With DFT (r2SCAN), we obtain for Ru5Si4 in Pnma a volume of 12.6 Å³/atom.
Calculations on CdTa3S6 in P6322 with DFT (r2SCAN) yield a volume of 19.7 Å³/atom.
Measurements on ZnMoO4 (P-1) find a volume of 14.27 Å³/atom (diffraction). Calculations on ZnMoO4 in P-1 with DFT (r2SCAN) yield a volume of 14.4 Å³/atom.
With DFT (r2SCAN), we obtain for Ba3CaF8 in I4/mmm a volume of 18.1 Å³/atom.
Calculations on Zn2PN3 in Cmc21 with DFT (r2SCAN) yield a volume of 10.4 Å³/atom.
With DFT (r2SCAN), we obtain for Zr2TeO6 in P21/c a volume of 12.3 Å³/atom.
With DFT (r2SCAN), we obtain for Y3Zr2InSn2 in Cmcm a volume of 26.3 Å³/atom.
With DFT (r2SCAN), we obtain for KFe12Sn6 in P-31m a volume of 18.1 Å³/atom.
With r2SCAN+rVV10, we obtain for GeSiS3 in Pc a volume of 24.2 Å³/atom.
With r2SCAN+U, we obtain for NiHf(BO3)2 in Pnn2 a volume of 10.1 Å³/atom.
Calculations on Zr13Pd11Cu2Pb13 in R3 with DFT (r2SCAN) yield a volume of 22.0 Å³/atom.
With DFT (r2SCAN), we obtain for AlSnTaO6 in P42nm a volume of 10.8 Å³/atom.
With DFT (r2SCAN), we obtain for BaTiN2 in P3121 a volume of 17.9 Å³/atom.
With hybrid DFT (HSE06), we obtain for (NH4)2MgRuF6 in I4/m a volume of 7.8 Å³/atom.
Calculations on RbKLi2O2 in P4/nmm with r2SCAN+rVV10 yield a volume of 13.8 Å³/atom.
Calculations on Cs2Ca2SbAs in Pmma with r2SCAN+rVV10 yield a volume of 39.5 Å³/atom.
With r2SCAN+rVV10, we obtain for Y3AsS3 in Pm-3m a volume of 24.8 Å³/atom.
Calculations on K3TlSnO2F4 in Aea2 with r2SCAN+rVV10 yield a volume of 17.4 Å³/atom.
With r2SCAN+rVV10, we obtain for Y3InS in Pnma a volume of 25.9 Å³/atom.
Experimentally, MnGa2Se4 (I-4) has a volume of 24.76 Å³/atom (diffraction). Calculations on defect chalcopyrite MnGa2Se4 with r2SCAN+rVV10 yield a volume of 24.6 Å³/atom.
With DFT (r2SCAN), we obtain for V4CoNi3Cu4 in Pm a volume of 11.5 Å³/atom.
With DFT (r2SCAN), we obtain for SmTaON2 in Pmn21 a volume of 12.7 Å³/atom.
Calculations on TlLa2AlTa2O10 in C2/c with DFT (r2SCAN) yield a volume of 13.8 Å³/atom.
Calculations on Na3VO4 in I-42m with DFT (r2SCAN) yield a volume of 14.7 Å³/atom.
With DFT (r2SCAN), we obtain for ThPdSn in F-43m a volume of 26.0 Å³/atom.
With r2SCAN+rVV10, we obtain for CaAl2Se4 in I-4 a volume of 25.8 Å³/atom.
Calculations on Ba4Sc3NpO12 in Im-3m with DFT (r2SCAN) yield a volume of 14.8 Å³/atom.
Calculations on Ca3Mg2WSi2O12 in I41/acd with DFT (r2SCAN) yield a volume of 11.6 Å³/atom.
Calculations on AgIn3As2Te2 in P-4m2 with r2SCAN+rVV10 yield a volume of 30.7 Å³/atom.
With DFT (r2SCAN), we obtain for Ta5Fe8Al3Sb2 in R3m (without spin polarization) a volume of 14.2 Å³/atom.
Calculations on NaCaYMgCo3Si3 in P4/nmm with r2SCAN+rVV10 yield a volume of 18.5 Å³/atom.
Calculations on Sc2P3N7 in P-421m with DFT (r2SCAN) yield a volume of 10.4 Å³/atom.